Computed values

Formula & Space group & Case & Theory & Remark & Result & lab value \\
\hline
Sn2NbBa3O9 & P-3m1 & - & SevenNet-0 (machine-learned potential) & without LO-TO splitting & highest phonon wavenumber at q = 0 (without LO–TO splitting) 515 cm^-1 & - \\
Cd4SSe2Te & Amm2 & - & PET-OMAD-S (machine-learned potential) & - & ΔEf -0.51 eV per atom & - \\
ordered YAl0.5In0.5O3 & P21/c & on the lattice of Sc2AlInO6 & HSE06 hybrid DFT & - & theoretical bandgap 6.76 eV & - \\
ZnSc2GeN4 & I-4 & +0.8% biaxial strain in the (110) plane & DFT (PBEsol) & - & theoretical min. direct gap 2.847 eV & - \\
ordered Cs0.2K0.4Rb0.4F & C2/m & - & PBEsol+D3(BJ) & - & alloy formation enthalpy from the C2/m parent compounds CsRb4F5 and CsK4F5 2.416 meV/atom & - \\
CoAuIn3 & P3m1 & - & MS2 & - & ΔEf -0.07 eV per atom & - \\
Al2CuZnPd4 & Cmmm & - & DFT-LDA & - & near-Fermi-level density of states (DOS, window half-width ≈ 0.4 eV) 0.335 states/eV per atom & - \\
NaGeAs & R3m & - & DFT (PBEsol) & doubtful & ε(0) 16.6 & - \\
Co3ScB2 & P6/mmm & +1% uniaxial strain along [11-20] & DFT-LDA & - & near-Fermi-level density of states (DOS, window half-width ≈ 0.2 eV) 0.484 states/eV per atom; E_strain 1.113 meV/atom; σ_uniaxial (tensile > 0) 3.335 GPa & - \\
GeBi2Te4 & R-3m & - & r2SCAN+rVV10 & - & ΔEf -0.19 eV per atom & formation enthalpy = -149.8 kJ/mol (powder, 298 K, EMF of concentration cells) \\
Ga2S3 & I41md & - & r2SCAN meta-GGA & - & unit cell dimension a 6.778 Å; unit-cell parameter c 10.64 Å; ρ_calc 3.201 g/cm3 & Ga2S3 (Cc): density = 3.65 g/cm³ (298 K) \\
Zn2Pd2MgBa & P-3m1 & +0.5% biaxial strain in the (11-20) plane & HSE06 hybrid DFT & - & minimum optical phonon frequency ω_min at the Γ point (imaginary modes negative) 56.10 cm^-1 & - \\